Simulation summary

[HSE06 hybrid DFT] Hg3CdS4 [R3m], -1.2% uniaxial strain along [11-20]: calculated band gap = 0.7 eV
[r2SCAN meta-GGA] NiCrF6 [R-3], -1% biaxial strain in the (0001) plane: calculated band gap = 0.3 eV
[HSEsol+SOC] B1 gallium arsenide: calculated band gap = 0.0 eV [experiment: GaAs (sphalerite, F-43m): band gap 1.42 eV (298 K)]
[sX-LDA] Hf3S5Se [R3]: calculated band gap = 1.3 eV [experiment: Hf3S5Se (alloy, P-3m1): band gap 1.73 eV (300 K, optical absorption edge)]
[optPBE-vdW] Ni2InBi [P4mm]: calculated band gap = 0.0 eV
[HSE06 hybrid DFT] BaPt3Cu2 [P6/mmm], -1.2% uniaxial strain along [0001]: calculated band gap = 0.0 eV
[MS-B86bl] NiCoTa4 [Cmme]: calculated band gap = 0.0 eV
[HSE12s] Pt2LaSbAs [P4/nmm]: calculated band gap = 0.0 eV
[DFT-LDA] Mn5Ir [Amm2]: calculated band gap = 0.0 eV
[HSE06 hybrid DFT] Sr2SnO4 [P21/c]: calculated band gap = 4.1 eV [experiment: Sr2SnO4 (Cmce): optical gap 4.6 eV (roughly, at an unstated temperature, by optical absorption)]
[HSE06+D3(BJ)] Bi4SSe3Te2 [R3m]: calculated band gap = 1.1 eV
[r2SCAN+SOC] GeTe3 [P4/mmm]: calculated band gap = 0.0 eV